Simulation summary

compound & space group & system & theory & calculated lowest direct bandgap [eV] & experiment \\
\hline
Sb2S3 & C2/m & sheet, 2 layers & r²SCAN+D3(BJ) & 1.322 & bulk Sb2S3 (Pnma): smallest direct gap 1.72 eV (single crystal, optical absorption) \\
rock-salt NaCl & Fm-3m & - & HSE06@PBE & 6.494 & band gap 8.5 eV (rock-salt, approximate) \\
Al3AsP2 & - & (100) slab, about 8 Å thick ({110} on the underlying cubic axes), with Sb for the outermost As & optB86b-vdW & 1.497 & - \\
vacancy-ordered double perovskite cesium hexachlorostannate(111) surface & - & 6.0 Å film & HSE06@PBE & 4.361 & bulk Cs2SnCl6 (vacancy-ordered double perovskite, Fm-3m): band gap 3.9 eV \\
BrCs3I2(100) surface & Cmmm & 15.7 Å film & PBEsol & 3.371 & - \\
Pt3Se2Te4(010) surface & Cm & 4.0 Å film & PBE & 0.774 & - \\
4H-SnS2 & P63mc & sheet, 1 layer & HSE06+D3(BJ) & 2.698 & bulk SnS2 (P-3m1): smallest direct gap 2.88 eV (optical measurement) \\
yttrium scandium indium nitride Y2Sc2InN5 & I4mm & (110) surface plane, 7.0 Å film & PBEsol & 0.909 & - \\